crystal  space group  system  expt.  theory  remark  result
hexagonal cesium cobalt trichloride  No. 194  -  ordered moment = 3.11 μB (for Co, extrapolated to 0 K, by neutron diffraction, on a single crystal)  r²SCAN+U+rVV10  -  max. atomic moment 2.67 μB; magnetisation μ0M 0.00 T; magnetic energy difference ΔE = E_other − EFM (lowest-energy other order) -8 meV per magnetic atom
orthorhombic indium oxyfluoride  No. 70  -  density = 6.6 g/cm³  r²SCAN  -  mass density 6.57 g/cm3; E_compound − E_competing phases -29 meV/atom; energy of cohesion 4.34 eV per atom
Sm5Bi3  P63/mcm  -  -  r²SCAN  4f levels left out  calculated band-gap energy 0.00 eV
ZnIr2Te2Se2  I41md  -  -  r²SCAN  -  E_f -0.40 eV per atom
Li5AuAs2  Pmma  start: HSE06  -  G₀W₀@HSE06  -  min. Eg^dir (G0W0, HSE06 start) 1.41 eV; difference between the lowest direct and fundamental band gaps (E_dir − Eg) from G₀W₀ on top of HSE06 0.96 eV
Ag2CdSnTe4  I4/mmm  no spin  -  r²SCAN+rVV10  -  mass density 7.45 g/cm3; energy of cohesion 2.82 eV per atom; DOS(EF) 0.445 per eV per atom
tetragonal strontium manganese cobalt germanide SrMnCoGe2  No. 129  -  -  r²SCAN  -  E_f -0.42 eV per atom
orthorhombic lanthanum copper phosphide LaCu5P3  No. 63  -  -  r²SCAN  -  net spin moment 0.00 Bohr magnetons per atom